DFT results

rocksalt silver(I) bromide by DFT (r2SCAN) => total (electronic + ionic) dielectric constant 12; vs measured: static permittivity = 12.2 (298 K, at 1 MHz)
Tl2TeI6 in P2_1/c, monoclinic by rVV10 => formation energy per atom -0.4 eV per atom
beta-manganese monosulfide in F-43m, cubic by BLYP => highest Γ-point phonon frequency including LO-TO splitting 304 cm^-1, wavenumber of the LO mode at the zone centre 304 cm^-1
SbAs (antimony arsenide) in R3m, rhombohedral by LAK (remark: it relaxed far from the starting structure) => mean atomic volume 34 Å3/atom; vs measured: SbAs (R-3m): volume = 25.35 Å³/atom (diffraction)
C15 Co2Nb by HSE06+D3 => formation energy per atom 0.0 eV per atom; vs measured: formation enthalpy = -13.7 kcal/mol (298 K)
beta-brass (CuZn) in Pm-3m by DFT (r2SCAN) => longitudinal sound velocity 4.69 km/s, transverse sound speed cT 2.16 km/s, Debye characteristic temperature 281 K; vs measured: Debye temperature = 288 K (from elastic constants, low-temperature elastic constants)
BiCu3O8Se2Cl francisite by r²SCAN+U+rVV10, corrected for spin-orbit coupling => formation energy per atom -1.0 eV per atom
tetragonal Pb2CsBr5 by vdW-DF-cx => elastic stiffness constant C33 17.4 GPa, elastic stiffness constant C44 10.5 GPa, elastic stiffness constant C66 18.0 GPa
marcasite-type RuP2 in Pnnm, on the r2SCAN structure by r²SCAN0 => theoretical bandgap energy 1.8 eV; vs measured: optical gap = 0.8 eV (single crystal, 298 K, contains 0.85 wt% Sn from flux, optical absorption edge)
Fe4Bi2O9 in Pbam, orthorhombic by RPBE (remark: in its own antiferromagnetic order) => total magnetic moment per atom 0.0 μ_B/atom
diamond cubic silicon by r²SCAN+rVV10 => total (electronic + ionic) dielectric constant 12; vs measured: static permittivity = 11.7 (300 K)
GdScO3 in Pnma by DFT (r2SCAN) (remark: in its own antiferromagnetic order) => total magnetic moment per atom 0.0 μ_B/atom